Within HSE06+D3, Ta<sub>2</sub>O<sub>5</sub> (ditantalum pentoxide) (space group P-1, no. 2) (constrained to the V<sub>2</sub>O<sub>5</sub> lattice) is found to have a mean electron mass of 0.99 electron masses.

Within DFT (r2SCAN), YMoN<sub>3</sub> (space group Ama2, no. 40) is found to have a lattice constant a of 3.742 Å, a lattice constant b of 14.47 Å, a lattice constant c of 5.405 Å, a density of 5.149 g/cm³ and a mean distance to the nearest neighbour of 1.945 Å.

When unstrained CdO (Fm-3m) is measured, the optical gap is 2.1 eV (mostly optical values, may exceed electronic gap). wurtzite cadmium monoxide (uniaxial strain ε = +1% along [11-20]) was studied in hybrid DFT (HSE06), where its calculated band gap equals 1.11 eV.

HfZrTaS<sub>6</sub> (space group P3m1, no. 156) (2 GPa) was studied in TASK, where its density of states within about 0.2 eV of the Fermi level equals 0.256 states/eV per atom.

InRuNi<sub>2</sub>C (space group P4/mmm, no. 123) was studied in DFT-PBEsol, where its density of states within about 0.2 eV of the Fermi level equals 0.504 states/eV per atom, its shear modulus (Hill average) equals 92.84 GPa, its Young's modulus (Hill average) equals 245.5 GPa, its elastic constant C11 equals 340.9 GPa, its elastic constant C12 equals 187.3 GPa and its elastic constant C13 equals 131.4 GPa.

ordered Ba<sub>0.5</sub>Ca<sub>0.5</sub>Se<sub>0.5</sub>Te<sub>0.5</sub> (space group R3m, no. 160) was studied in DFT (r2SCAN), where its volume equals 34.5 Å³ per atom.

ordered Li<sub>0.5</sub>Na<sub>0.5</sub>PbCl<sub>3</sub> (space group R3, no. 146) was studied in DFT-PBEsol, where its calculated smallest direct gap equals 3.979 eV.

Ta<sub>5</sub>VRhNi (space group P1, no. 1) (ordering with P1 symmetry, 50% of pairs unlike) was studied in hybrid DFT (HSE06) (remark: doubtful: it includes the strain energy of another functional's geometry), where its energy relative to the Pmm2 order equals 2.485 meV/atom.

Within r2SCAN+D3(BJ), C<sub>10</sub>H<sub>14</sub>O<sub>4</sub>Pt (space group P-1, no. 2) (1.5 GPa) (remark: doubtful) is found to have a hole mass (harmonic mean over directions) of 1.753 m_e.

Experimentally, C18H10Cl2O2S2 (P-1) at ambient pressure has an optical gap of 2.08 eV (295 K, optical spectroscopy). C<sub>18</sub>H<sub>10</sub>Cl<sub>2</sub>O<sub>2</sub>S<sub>2</sub> (space group P-1, no. 2) (3 GPa) was studied in r2SCAN+D3(BJ), where its calculated smallest direct gap equals 1.287 eV.

Within DFT (r2SCAN), In<sub>2</sub>Al<sub>5</sub>As<sub>4</sub>Sb<sub>3</sub> (space group R3m, no. 160) is found to have a density of 4.499 g/cm³, a mean distance to the nearest neighbour of 2.536 Å, a lattice constant a of 4.246 Å, a lattice constant c of 73.03 Å and a mean distance from the In site to its 4 nearest neighbours of 2.710 Å.

NaCd2GaO4 (space group I-42m) was studied in DFT (r2SCAN), where its hole mass (harmonic mean over directions) equals 0.709 m_e.